tetragonal rutile SnO₂ by PBE → elastic constant C33 340.6 GPa, elastic constant C44 81.47 GPa, Poisson's ratio (Hill average) 0.283 [measured: C33 = 449.6 GPa (cassiterite (rutile structure), 298 K), C44 = 103 GPa (single crystal, ultrasonic pulse superposition), Poisson's ratio = 0.29 (298 K)]
wurtzite MgS by PBEsol → elastic constant C33 77.51 GPa, elastic constant C44 17.67 GPa
Ba₂ZrNbO₆ (space group P4/mmm) by PBE → elastic constant C33 295.6 GPa, elastic constant C44 79.83 GPa
Ba₂AlNbO₆ (space group P4/mmm) by r²SCAN+D3(BJ)-ATM → elastic constant C33 248.1 GPa, elastic constant C44 130.9 GPa, Poisson's ratio (Hill average) 0.228, longitudinal speed of sound in a polycrystal 7.161 km/s, transverse speed of sound in a polycrystal 4.248 km/s, elastic Debye temperature 599.0 K